FeSi-type RuSi [P2$_1$3, cubic] by PBE (remark: doubtful) -> B$_0$ 208 GPa
ordered PtGe$_{0.25}$Si$_{0.75}$ [P2$_1$, monoclinic] by PET-OMat-S (machine-learned potential) -> B$_0$ 154 GPa
Rb$_2$AgCrF$_6$ [Fm$\bar{3}$m, cubic] by SevenNet-l3i5 (machine-learned potential) -> B$_0$ 42 GPa
InGaAsBi [Pmm2, orthorhombic] by PBEsol -> B$_0$ 48 GPa
ZnGeN$_2$ [R3m, rhombohedral] by LDA -> B$_0$ 172 GPa
Ni by PBE -> B$_0$ 196 GPa [experiment: bulk modulus = 187.6 GPa (0 K)]
MoSi$_2$C$_3$ [P3m1, trigonal] by PET-MAD-S 1.6 (machine-learned potential) -> B$_0$ 211 GPa
Mg$_2$LaTe$_3$F [P$\bar{6}$m2, hexagonal] by PBEsol -> B$_0$ 60 GPa
SiGe [P63/mmc] by PBE -> B$_0$ 71 GPa
La$_2$LuScO$_6$ [Pm, monoclinic] by MACE-MPA-0 (machine-learned potential) -> B$_0$ 85 GPa
wurtzite CdS [P63mc] by r²SCAN -> B$_0$ 60 GPa [experiment: bulk modulus = 61.4 GPa (hexagonal, single crystal, 293 K, Reuss value from single-crystal elastic constants)]
ordered Hf$_{0.5}$Zr$_{0.5}$GeSi [C2, monoclinic] by MACE-MPA-0 (machine-learned potential) -> B$_0$ 129 GPa